double perovskite Ba2ScNbO6 (Fm-3m)
functional: MACE-MPA-0 (machine-learned potential)
volume: 14.4 Å³/atom

Mg₂SO (#65)
functional: OFR2
volume: 17.1 Å³/atom

Cs2RbAsF6 (Fm-3m), -0.8% uniaxial strain along [110]
functional: PET-MAD-S 1.6 (machine-learned potential)
volume: 20.9 Å³/atom

Al2NP (P3m1), at 7.5 GPa
functional: LDA
volume: 13.9 Å³/atom

TiMnIr₈ (#83)
functional: PBEsol
volume: 13.9 Å³/atom

NbRu₅Si₄ (#123)
functional: WC
volume: 13.1 Å³/atom

Al₂PAs (#156), at 0.5 GPa
functional: PBEsol
volume: 21.6 Å³/atom

Ag₄O₃ (#141)
functional: HSE06
volume: 16.4 Å³/atom

CaTe (#194)
functional: LDA
volume: 30.4 Å³/atom
experiment: CaTe (Fm-3m): volume 31.93 Å³/atom (diffraction)

LaYMn₂Co₂P₄ (#21)
functional: r²SCAN
volume: 15.1 Å³/atom

CuBC4N4 (P-43m), -1.5% uniaxial strain along [001]
functional: PBEsol
volume: 15.5 Å³/atom

wolframite-type MgMoO4 (P2/c), at 2 GPa
functional: HSE06
volume: 10.7 Å³/atom
experiment: MgMoO4 (C2/m) at ambient pressure: volume 13.23 Å³/atom (293 K, diffraction)

Ti₂IrAg (#123)
functional: r²SCAN
volume: 15.8 Å³/atom

hexagonal La₂O₃, +0.75% uniaxial strain along [1-100]
functional: PET-MAD-S 1.6+D3(BJ) (machine-learned potential)
volume: 16.1 Å³/atom
experiment: unstrained La2O3 (Ia-3): volume 18.62 Å³/atom (diffraction)

CaZrF₆ (#67)
functional: PET-MAD-S 1.6 (machine-learned potential)
volume: 12.8 Å³/atom

rock-salt CaO (Fm-3m), -1% biaxial strain in the (110) plane
functional: rigid-ion Morse (force field)
volume: 13.4 Å³/atom
experiment: unstrained CaO (Fm-3m): volume 13.97 Å³/atom (293 K, diffraction)

LiInSb (#164)
functional: PET-MAD-S 1.6 (machine-learned potential)
volume: 27.6 Å³/atom

Pt₃Al (#225)
functional: optPBE-vdW
volume: 15.7 Å³/atom

Sr₈RuIr₃ (#221)
functional: HSE06
volume: 31.7 Å³/atom

Ba₂NiGe (#160)
functional: BEEF-vdW
volume: 37.1 Å³/atom

Ag₄AuSn (#5)
functional: r²SCAN
volume: 18.3 Å³/atom

NbWPd₂ (#47)
functional: OFR2
volume: 15.4 Å³/atom

SnTaSbO₆ (#5)
functional: HSE06
volume: 12.9 Å³/atom

Al2Se3 (Cc), -1% biaxial strain in the (001) plane
functional: HSE06
volume: 25.0 Å³/atom
experiment: unstrained Al2Se3 (Cc): volume 24.63 Å³/atom (diffraction)

CuAgGa2Br8 (C2)
functional: r2SCAN+D3(BJ)
volume: 30.0 Å³/atom

InCuSe₂ (#166)
functional: PBEsol
volume: 26.1 Å³/atom
experiment: InCuSe2 (I-42d): volume 24.29 Å³/atom (diffraction)

Ta₂Re₂S₇Se (#156)
functional: HSE06+D3(BJ)
remark: doubtful
volume: 17.8 Å³/atom

SrAuCuSi2 (I-4m2), +0.8% uniaxial strain along [001]
functional: optB88-vdW
volume: 19.0 Å³/atom

MgSnBr₆ (#148)
functional: HISS+SOC
volume: 28.5 Å³/atom

Mo₃Mn₃Ir₃SiGe₂ (#44)
functional: r2SCAN+rVV10
remark: doubtful
volume: 13.7 Å³/atom

AcScSeO₆ (#149)
functional: r²SCAN
volume: 13.8 Å³/atom

Al₅P₃Bi₂ (#160)
functional: BEEF-vdW
volume: 25.4 Å³/atom